[MACE-MPA-0 (machine-learned potential)] CaIn₃ [Pm3̄m, no. 221]: average volume per atom = 26.5 Å3/atom
[GGA-PBEsol] BeCd3S4 [I-42m], +2% uniaxial strain along [110]: average volume per atom = 21.6 Å3/atom
[r²SCAN] Ga₃B₃As₄Sb₂ [P3m1, no. 156]: average volume per atom = 19.7 Å3/atom
[HSE06+D3] C6H17SbN2O5 [P-1]: average volume per atom = 8.6 Å3/atom
[MACE-MPA-0 (machine-learned potential)] CuSbTe [Pmn2₁, no. 31]: average volume per atom = 24.5 Å3/atom
[GGA-PBEsol] Ba₄As₂S [Fd3̄m, no. 227]: average volume per atom = 42.4 Å3/atom
[DFT-LDA] Sr₂LiAl₇ [P4̄m2, no. 115]: average volume per atom = 21.2 Å3/atom
[BEEF-vdW] Sr₂SnO₄ [P4₂/ncm, no. 138], uniaxially strained by +1% along [001]: average volume per atom = 15.7 Å3/atom
[PET-OMat-S (machine-learned potential)] Ni12AlSi3 [P4/mmm], +4.5% uniaxial strain along [001]: average volume per atom = 11.0 Å3/atom
[Stillinger-Weber (force field)] zincblende HgS: average volume per atom = 25.1 Å3/atom; vs experimental value: volume = 25.05 Å³/atom (diffraction)
[PET-MAD-S 1.6 (machine-learned potential)] Nb₈Ru [I4/mmm, no. 139], uniaxially strained by -0.5% along [100]: average volume per atom = 17.6 Å3/atom
[MACE-MPA-0 (machine-learned potential)] Sc₂InS [R3m, no. 160]: average volume per atom = 21.1 Å3/atom
[GGA-PBEsol] Pb2CoSbO6 [Fm-3m] (remark: doubtful: the cells may be in different spin or electronic states, so their differences needn't come from the stated change): average volume per atom = 12.4 Å3/atom
[MACE-MPA-0 (machine-learned potential)] Ag2Bi2SeS5 [Cm], at 3 GPa: average volume per atom = 24.2 Å3/atom
[GGA-PBEsol] TiNbMn₂ [P4/mmm, no. 123]: average volume per atom = 13.3 Å3/atom
[GGA-PBEsol] SrCo3B [Imma]: average volume per atom = 14.3 Å3/atom